{"compound": "LaZnSn2", "space_group": "P4/nmm, no. 129", "system": "cell parameters taken from YZnSn2", "method": "r2SCAN", "remark": "without LO-TO splitting", "top zone-centre optical mode [cm-1]": 199}
{"compound": "Mo4Ni3", "space_group": "P6/mmm, no. 191", "method": "EAM (force field)", "remark": "without LO-TO splitting", "top zone-centre optical mode [cm-1]": 361}
{"compound": "Rh4Sn3Pb5", "space_group": "P-43m", "method": "SevenNet-l3i5 (machine-learned potential)", "remark": "without LO-TO splitting", "top zone-centre optical mode [cm-1]": 125}
{"compound": "LiNbO3-type ZnGeO3", "space_group": "R3c", "system": "+1% uniaxial strain along [11-20]", "method": "r2SCAN", "remark": "without LO-TO splitting", "top zone-centre optical mode [cm-1]": 746}
{"compound": "Lu2MoO6", "space_group": "I-42m", "method": "PET-MAD-S 1.6 (machine-learned potential)", "remark": "without LO-TO splitting", "top zone-centre optical mode [cm-1]": 943}
{"compound": "Hf2TiSiO8", "space_group": "Cmm2, no. 35", "method": "PBEsol", "remark": "without LO-TO splitting", "top zone-centre optical mode [cm-1]": 824}
{"compound": "WO3", "space_group": "P-421m, no. 113", "method": "PBEsol", "remark": "without LO-TO splitting", "top zone-centre optical mode [cm-1]": 1038}
{"compound": "W2CrFe", "space_group": "Fm-3m", "system": "on the lattice of Ta2CrFe", "method": "HSE06", "remark": "without LO-TO splitting", "top zone-centre optical mode [cm-1]": 272}
{"compound": "LaSbS2F2", "space_group": "Pmn21, no. 31", "system": "(001) in-plane biaxial strain of +0.75%", "method": "r2SCAN", "remark": "without LO-TO splitting", "top zone-centre optical mode [cm-1]": 384}
{"compound": "AgAl3As2Te2", "space_group": "P-4m2", "system": "+0.8% biaxial strain in the (100) plane", "method": "PBEsol", "remark": "without LO-TO splitting", "top zone-centre optical mode [cm-1]": 366}
{"compound": "InGa3P3As", "space_group": "R3m", "method": "r2SCAN", "remark": "without LO-TO splitting", "top zone-centre optical mode [cm-1]": 371}
{"compound": "MgPbSn2Te4", "space_group": "P2/m, no. 10", "system": "(001) in-plane biaxial strain of +3%", "method": "r2SCAN", "remark": "without LO-TO splitting", "top zone-centre optical mode [cm-1]": 153}
{"compound": "ordered Sr2Cd0.5Hg0.5As2", "space_group": "Cm, no. 8", "system": "(001)-plane biaxial strain: +1%, cell clamped out of plane", "method": "HSE06", "remark": "without LO-TO splitting", "top zone-centre optical mode [cm-1]": 171}
{"compound": "hexagonal InGaO3", "space_group": "P63/mmc, no. 194", "system": "applied [0001]–[11-20] shear of +1.5%", "method": "r2SCAN", "remark": "without LO-TO splitting", "top zone-centre optical mode [cm-1]": 674}
{"compound": "InGa2Al3Sb6", "space_group": "P3m1, no. 156", "system": "1 GPa", "method": "r2SCAN", "remark": "without LO-TO splitting", "top zone-centre optical mode [cm-1]": 335}
{"compound": "In2BiSbS2", "space_group": "Cm, no. 8", "method": "r2SCAN+D3(BJ)", "remark": "without LO-TO splitting", "top zone-centre optical mode [cm-1]": 275}
{"compound": "ordered Cd0.25Zn0.75WO4", "space_group": "P2, no. 3", "method": "PET-OMAD-S+D3(BJ) (machine-learned potential)", "remark": "without LO-TO splitting", "top zone-centre optical mode [cm-1]": 885}
{"compound": "rock-salt CaO", "space_group": "Fm-3m", "system": "+3% shear strain between [110] and [001]", "method": "PBEsol", "remark": "without LO-TO splitting", "top zone-centre optical mode [cm-1]": 275, "expt.": "unstrained CaO (Fm-3m): highest zone-centre phonon 311 cm⁻¹"}
{"compound": "BeCu2SiS4", "space_group": "I-42m, no. 121", "method": "PBEsol", "remark": "without LO-TO splitting", "top zone-centre optical mode [cm-1]": 569}
{"compound": "3R-NbS2", "system": "(0001) in-plane biaxial strain of -1%", "method": "r2SCAN+D3(BJ)", "remark": "without LO-TO splitting", "top zone-centre optical mode [cm-1]": 395, "expt.": "unstrained NbS2 (3-layer polytype, R3m): highest zone-centre phonon 450 cm⁻¹ (Raman spectroscopy)"}
{"compound": "Cu2AuZn3", "space_group": "P4/mmm, no. 123", "method": "HSE06", "remark": "without LO-TO splitting", "top zone-centre optical mode [cm-1]": 185}
{"compound": "RbAg3Te2", "space_group": "P-3m1", "method": "HSE06", "remark": "without LO-TO splitting", "top zone-centre optical mode [cm-1]": 220}
{"compound": "VAuGa2", "space_group": "P4/mmm, no. 123", "method": "PBEsol", "remark": "without LO-TO splitting", "top zone-centre optical mode [cm-1]": 280}
{"compound": "BaMg2P2", "space_group": "I4/mmm, no. 139", "method": "r2SCAN", "remark": "without LO-TO splitting", "top zone-centre optical mode [cm-1]": 352}